Computed values

Calculations on AlBNP [P-6m2] (+1.5% biaxial strain in the (0001) plane) with HSE06@PBE yield a calculated band gap of 1.27 eV. Calculations on MgZn3O4 [P3m1] (+2% biaxial strain in the (0001) plane) with r²SCAN yield a calculated band gap of 1.68 eV. In the lab, MgZn3O4 (alloy, P63mc) shows a band gap of 3.83 eV (film, optical absorption). With DFT-LDA, we obtain for ZnLi [Pm-3m] a calculated band gap of 0.00 eV. Calculations on cubic ZrO2 [Fm-3m] with HSE yield a calculated band gap of 5.05 eV. In the lab, ZrO2 (Fm-3m) shows a band gap of 5.8 eV (cubic fluorite, indirect). Calculations on 1T-hafnium(IV) selenide (shear strain of +1.5% between the [11-20] and [0001] directions) with PBE+D3(BJ) yield a calculated band gap of 0.25 eV. Measurements on unstrained HfSe2 (CdI2-type layered hexagonal, P-3m1) find a band gap of 1.22 eV (single crystal, 300 K, optical absorption). With PBE+D3(BJ), we obtain for Al$_2$B$_4$N$_5$As [P3m1] a calculated band gap of 0.00 eV. With r²SCAN, we obtain for PdFe [P4/mmm] (lattice fixed to that of NiFe) a calculated band gap of 0.00 eV. Calculations on ordered Ga$_{0.5}$Al$_{0.5}$As$_{0.5}$Sb$_{0.5}$ [R3m] with GW (G0W0@PBE) yield a calculated band gap of 1.11 eV. With GGA-PBEsol, we obtain for Ba$_2$SnTiO$_6$ [P4/mmm] (uniaxial [100] strain of -0.5%) a calculated band gap of 1.83 eV. With HSE06@PBE, we obtain for a 2D sheet of ordered InTe$_{0.25}$Se$_{0.25}$S$_{0.5}$ (in-plane uniaxial ε = +2%, ⊥ shortest lattice translation, other dimensions kept constant) a calculated band gap of 1.98 eV. Calculations on ordered Sn$_{0.125}$Si$_{0.875}$C [P3m1] (uniaxial [0001] strain of -3%) with HSE06@PBE yield a calculated band gap of 1.91 eV. Calculations on ordered In$_{0.25}$Ga$_{0.25}$Al$_{0.5}$P [Pm] with GGA-PBE yield a calculated band gap of 1.35 eV. Calculations on Ca2BiTaO6 [I4/m] (at 2 GPa) with HSE06@PBE yield a calculated band gap of 3.57 eV. With PW91, we obtain for HfMo$_5$CN$_5$ [P3m1] (biaxially strained by -2.25% in the (0001) plane) a calculated band gap of 0.00 eV. With HSE06@PBE, we obtain for Ga2TeSe [P3m1] a calculated band gap of 0.97 eV. Measurements on GaTe0.5Se0.5 (alloy, monoclinic, C2/m) find a band gap of 1.8 eV (nanostructure, photoluminescence). With GGA-PBEsol, we obtain for ordered Sn$_{0.25}$Si$_{1.25}$Ge$_{0.5}$C [Cm] (biaxially strained by +1.5% in the (010) plane) a calculated band gap of 0.00 eV. Calculations on ordered Zr$_{0.5}$Ti$_{0.5}$S$_2$ [P-4m2] (under 4 GPa pressure) with HSE06+D3(BJ) yield a calculated band gap of 0.87 eV. Calculations on rock-salt sodium bromide [Fm-3m] with r²SCAN+D3(BJ)-ATM yield a calculated band gap of 5.06 eV. Measurements on it find a band gap of 7.5 eV (NaCl structure). Calculations on RuCoNi$_2$Si$_8$ [P2/m] (biaxially strained by -3% in the (001) plane) with r²SCAN yield a calculated band gap of 0.00 eV. With rev-vdW-DF2, we obtain for Mn$_2$PBr [R3m] (under 3 GPa pressure) a calculated band gap of 0.00 eV. With GGA-PBEsol, we obtain for ordered Cd$_{0.5}$Hg$_{0.5}$S [P3m1] (+2% axial strain along [11-20] at fixed cross-section) (remark: doubtful: the gap is so narrow that the bands may be crossed or inverted) a calculated band gap of 0.03 eV. Calculations on ordered Sn$_{0.5}$Ge$_{0.5}$AlO$_3$ [R3] (biaxially strained by +2.4% in the (0001) plane) with PBE0@PBE yield a calculated band gap of 2.94 eV. With HSE, we obtain for YScSi$_2$O$_7$ [C2] (+2% axial strain along [100] at fixed cross-section) a calculated band gap of 6.61 eV. Calculations on Pb2Hg2Se3Te [Pm] with HSEsol yield a calculated band gap of 1.15 eV.